Formula & Space group & Case & measured & Theory & Remark & Result \\
\hline
rock-salt PbSe & Fm-3m & substitutional vanadium impurity at the Pb site, on 1 of 16 sublattice sites & undoped PbSe (cubic, Fm-3m): band gap = 0.28 eV (298 K) & PBEsol & doubtful: the moment doesn't fit the electron count, so bands are partly filled on this k-mesh & theoretical widest gap near the Fermi level 0.313 eV; theoretical gap between filled and empty levels 0.000 eV \\
Sn2OF5 & C2/m & substitutional Ge impurity at the Sn site (site 1 of 3), Ge doping level: 12.5% & - & r2SCAN & - & theoretical widest gap near the Fermi level 2.553 eV; theoretical gap between filled and empty levels 2.553 eV \\
Cd5ZnS6 & R3 & neutral Cd vacancy (site 3 of 3), 24-atom cell & - & HSE06 & doubtful: the moment doesn't fit the electron count, so bands are partly filled on this k-mesh & theoretical widest gap near the Fermi level 1.939 eV; theoretical gap between filled and empty levels 0.000 eV; net spin moment of the cell 1.016 μB; largest spin moment on one atom 0.273 μB \\
CdZn3S3Se & P3m1 & neutral Cd vacancy, 32-atom cell & - & HSE06 & doubtful: the moment doesn't fit the electron count, so bands are partly filled on this k-mesh & theoretical widest gap near the Fermi level 2.177 eV; theoretical gap between filled and empty levels 0.000 eV; net spin moment of the cell 1 μB; largest spin moment on one atom 0.262 μB \\
cotunnite HfO2 & Pnma & - & HfO2 (monoclinic, P21/c): band gap = 6.0 eV (approximate) & HSE06 & - & theoretical widest gap near the Fermi level 5.013 eV; theoretical gap between filled and empty levels 5.013 eV \\
RbPt2Se3 & R-3m & - & - & r2SCAN & - & theoretical widest gap near the Fermi level 1.198 eV; theoretical gap between filled and empty levels 1.198 eV \\
CsRb3Cd2Sn2 & Pm & substitutional In impurity at the Cd site, In doping level: 12.5% & - & r2SCAN & - & theoretical widest gap near the Fermi level 0.225 eV; theoretical gap between filled and empty levels 0.000 eV \\
CsIrS2 & P63/mmc & neutral Cs vacancy, 32-atom cell & - & LDA & - & theoretical widest gap near the Fermi level 1.155 eV; theoretical gap between filled and empty levels 0.000 eV \\
MgTiF6 & Fm-3m & substitutional Ca impurity at the Mg site, on 1 of 8 sublattice sites & - & r2SCAN0 & - & theoretical widest gap near the Fermi level 8.039 eV; theoretical gap between filled and empty levels 8.039 eV \\
YGaAl6N8 & P-42m & neutral Al vacancy (site 1 of 3), 32-atom cell & - & PBEsol & doubtful: the cell, or its vacuum, may be too small for this result & theoretical widest gap near the Fermi level 1.413 eV; theoretical gap between filled and empty levels 0.267 eV \\
PNF2 & Cmc21 & substitutional As impurity at the P site, on 1 of 8 sublattice sites & - & DD-RSH-CAM & - & theoretical widest gap near the Fermi level 9.882 eV; theoretical gap between filled and empty levels 9.882 eV \\
MgCd5Zn6S9Se3 & Cm & close dopant pair & - & r2SCANh & - & theoretical widest gap near the Fermi level 1.715 eV; theoretical gap between filled and empty levels 1.715 eV \\
Li3PS4 & Pmn21 & I substituting for S (site 2 of 3), 1 in 16 & - & rMS-RPBEl & - & theoretical widest gap near the Fermi level 1.327 eV; theoretical gap between filled and empty levels 0.869 eV \\
CsK4CuO2Se & P4/mmm & - & - & HSE06 & - & theoretical widest gap near the Fermi level 2.569 eV; theoretical gap between filled and empty levels 2.569 eV \\
thortveitite (Sc2Si2O7) & C2/m & substitutional Zn impurity at the Sc site, on 1 of 6 sublattice sites & - & HSE06 & - & theoretical widest gap near the Fermi level 5.886 eV; theoretical gap between filled and empty levels 0.243 eV; net spin moment of the cell 1 μB; largest spin moment on one atom 0.268 μB \\
In4NAs3 & P-4m2 & P substituting for N, 1 in 4 & - & PBE0 & doubtful: the k-mesh, or the interpolation on it, may be too coarse & theoretical widest gap near the Fermi level 0.474 eV; theoretical gap between filled and empty levels 0.474 eV \\
LaScGeO5 & C2/c & S substituting for O (site 1 of 3), 10% S & - & HSE06 & - & theoretical widest gap near the Fermi level 3.420 eV; theoretical gap between filled and empty levels 3.420 eV \\
In3GaAl3N7 & Cm & neutral N interstitial, 42-atom cell & - & PBEsol & doubtful & theoretical widest gap near the Fermi level 0.433 eV \\
ZnWO4 & P2/c & - & - & BEEF-vdW & - & theoretical widest gap near the Fermi level 3.095 eV; theoretical gap between filled and empty levels 3.095 eV \\
chalcopyrite MgSiAs2 & I-42d & Te substituting for Mg, 1 in 10 & undoped MgSiAs2 (I-42d): band gap = 1.83 eV & HSE06 & - & theoretical widest gap near the Fermi level 1.400 eV; theoretical gap between filled and empty levels 1.400 eV \\
Ba2ScTaO6 & P4/mmm & neutral O interstitial, cell size N_atoms = 40 & undoped Ba2ScTaO6 (Fm-3m): band gap = 4.66 eV (powder, diffuse reflectance) & HISS & - & theoretical widest gap near the Fermi level 5.128 eV; theoretical gap between filled and empty levels 5.128 eV \\
NaC2O2 & P21/c & neutral C vacancy (site 1 of 2), 40-atom cell & - & HSE06 & - & theoretical widest gap near the Fermi level 2.830 eV; theoretical gap between filled and empty levels 2.830 eV \\
Ag3NbSe2Te2 & Cmm2 & neutral Nb interstitial, cell size N_atoms = 32 & - & HSE06 & - & theoretical widest gap near the Fermi level 0.945 eV; theoretical gap between filled and empty levels 0.945 eV; net spin moment of the cell 1 μB; largest spin moment on one atom 0.678 μB \\
MgCd7Se6Te2 & C2 & - & - & HSE06 & - & theoretical widest gap near the Fermi level 1.567 eV; theoretical gap between filled and empty levels 1.567 eV \\
CaZnAsH & R-3m & - & - & WC & - & theoretical widest gap near the Fermi level 0.783 eV; theoretical gap between filled and empty levels 0.783 eV \\
Ba2UCuO6 & I4/m & substitutional S impurity at the O site (4-fold site), on 1 of 18 sublattice sites & - & HSE06 & doubtful & theoretical widest gap near the Fermi level 2.144 eV; theoretical gap between filled and empty levels 2.144 eV; net spin moment of the cell 1 μB; largest spin moment on one atom 0.730 μB \\
Sb3AsS6 & P21/m & - & - & MS-PBEl & - & theoretical widest gap near the Fermi level 0.426 eV; theoretical gap between filled and empty levels 0.426 eV \\
Cu3PS4 & Pmn21 & Sn substituting for Cu (site 1 of 2), 1 in 12 & - & mBEEF & - & theoretical widest gap near the Fermi level 1.072 eV; theoretical gap between filled and empty levels 0.000 eV \\
Cd5S2Se3 & I-4m2 & - & - & HSE06 & - & theoretical widest gap near the Fermi level 1.649 eV; theoretical gap between filled and empty levels 1.649 eV \\
PtS & P42/mmc & Zr substituting for Pt, 1 in 16 & PtS (tetragonal, B17, P42/mmc): band gap = 0.64 eV (polycrystal, thermal gap, p-type) & r2SCAN & - & theoretical widest gap near the Fermi level 0.541 eV; theoretical gap between filled and empty levels 0.000 eV \\
BaAl2S4 & P4/nbm & neutral vacancy on the Al sublattice (site 1 of 2), cell size N_atoms = 28 & undoped BaAl2S4 (cubic, Pa-3): band gap = 4.1 eV & PBEsol & - & theoretical widest gap near the Fermi level 1.617 eV; theoretical gap between filled and empty levels 0.266 eV \\
BeCu2SiTe4 & I-42m & Cd substituting for Cu, 25% Cd & - & HSE06 & - & theoretical widest gap near the Fermi level 0.376 eV; theoretical gap between filled and empty levels 0.000 eV \\